Formula & Space group & Case & Theory & Remark & Calculated direct band gap [eV] & observed \\
\hline
GeO$_8$Si$_2$Sn & Pmmm & - & HSE06@PBE & - & 4.260 & - \\
BaPbZr$_2$O$_6$ (barium lead zirconium oxide) & Pmm2 & -1.5% equibiaxial strain in (100) & hybrid DFT (HSE06) & - & 5.087 & - \\
Ga2TeSe & P3m1 & -0.8% biaxial strain in the (0001) plane & vdW-DF-cx & - & 0.601 & GaTe0.5Se0.5 (alloy, monoclinic, C2/m): band gap 1.8 eV (nanostructure, photoluminescence) \\
Mo4SSe7 & Pm & - & PBE+D3(BJ) & - & 1.044 & - \\
trigonal Se & P3$_1$21 & - & DFT (r2SCAN) & - & 1.510 & smallest direct gap 1.95 eV (at an unstated temperature) \\
ScTaO4 & P21/c & - & DFT-PBEsol & - & 3.590 & - \\
Pb4Te2SeS & Cm & - & vdW-DF & doubtful: the gap is so narrow that the bands may be crossed or inverted & 0.462 & - \\
CuAu-ordered AsGa$_2$P & P$\bar{4}$m2 & -3% equibiaxial strain in (001) & DFT-PBEsol & - & 1.170 & GaP0.5As0.5 (alloy, F-43m): smallest direct gap 2.04 eV (polycrystal, 1e+17 carriers per cm³, 300 K, electroreflectance) \\
Ta$_2$VNbO$_{10}$ (tantalum vanadium niobium oxide) & Amm2 & - & PBE0 & - & 4.026 & - \\
LuNbO$_4$ (lutetium niobium oxide) & P$\bar{4}$m2 & at 12 GPa & WC & - & 1.950 & - \\
GeRu$_2$Si & P2$_1$ & under uniaxial strain of -1.6% in the [010] direction & optB86b-vdW & doubtful: the gap is so narrow that the bands may be crossed or inverted & 0.236 & unstrained RuSi0.5Ge0.5 (alloy, P213): band gap 0.2 eV (electrical transport) \\
YScGaN3 & P3m1 & - & GW (G₀W₀@PBE) & - & 2.591 & - \\
MgO & R-3m & - & DFT (r2SCAN) & - & 4.901 & MgO (rock-salt, Fm-3m): band gap 7.8 eV (approximate) \\
BiGaO$_3$ (bismuth gallium oxide) & R$\bar{3}$c & - & HSE06@PBE & - & 3.702 & - \\
CdSe (cadmium selenide) & F$\bar{4}$3m & lattice fixed to that of CdS & hybrid DFT (HSE06) & - & 1.532 & unstrained CdSe (sphalerite, F-43m): band gap 1.7 eV (300 K, direct) \\
Ba$_2$YInSe$_5$ (barium yttrium indium selenide) & Cmc2$_1$ & +0.5% equibiaxial strain in (001) & DFT-PBEsol & - & 1.044 & unstrained Ba2YInSe5 (Cmc21): band gap 2.31 eV (powder, diffuse reflectance) \\
21R-CSi & - & under uniaxial strain of -1% in the [0001] direction & DFT (LDA) & - & 2.965 & unstrained CSi (3C, F-43m): smallest direct gap 6.0 eV (298 K) \\
HfO$_8$Si$_2$Ti & I$\bar{4}$m2 & +2.4% equibiaxial strain in (001) & HSEsol & - & 3.983 & - \\
Cd$_2$GaInO$_8$Sc$_2$ & C2/m & -2% equibiaxial strain in (010) & rev-vdW-DF2 & - & 1.792 & - \\
tetragonal perovskite BaO$_3$Ti & - & - & hybrid DFT (HSE06) & - & 3.612 & smallest direct gap 3.05 eV (298 K, optical absorption) \\
Ag$_2$ZnSnS$_4$ (silver zinc tin sulfide) & I$\bar{4}$2m & +2.4% equibiaxial strain in (100) & HSE06@PBE & - & 1.174 & - \\
BInN$_2$ & P3m1 & - & GW (G₀W₀@PBE) & - & 1.391 & - \\
O$_2$Si & P6$_2$22 & +2% equibiaxial strain in (0001) & DFT-PBE & - & 5.752 & unstrained O2Si (P42/mnm): optical gap 8.75 eV (single crystal, 290 K, optical absorption threshold) \\
Sr$_2$HfPbO$_6$ (strontium hafnium lead oxide) & Amm2 & - & DFT (r2SCAN) & - & 1.763 & - \\